DFT results

rVV10 gives C8H6Br4 (P-1) (8 GPa) a volume of 11.1 Å³ per atom. As measured, C8H6Br4 (P-1) at ambient pressure has a volume of 14.70 Å³/atom (100 K, diffraction).

CHGNet 0.3.0 (machine-learned potential) predicts that spinel CdAl2O4 (Fd-3m) (4 GPa) has a volume of 10.6 Å³ per atom.

MACE-MPA-0 (machine-learned potential) gives Zr3Ta4C7 (R3m) (-1.5% (0001) biaxial strain) a volume of 11.7 Å³ per atom.

PET-OMat-S (machine-learned potential) predicts that Si2CN4 (Aea2) has a volume of 13.6 Å³ per atom.

SevenNet-0 (machine-learned potential) predicts that CrTiNbN3 (I4mm) (remark: not the ground state) has a volume of 9.9 Å³ per atom.

MACE-MPA-0 (machine-learned potential) gives La4Bi3Te (P2/c) a volume of 36.5 Å³ per atom.

DFT-PBEsol gives Hg4Cd2SeTe5 (Cm) a volume of 33.5 Å³ per atom.

DFT-PBEsol gives InGa6As4Sb3 (Cm) a volume of 25.9 Å³ per atom.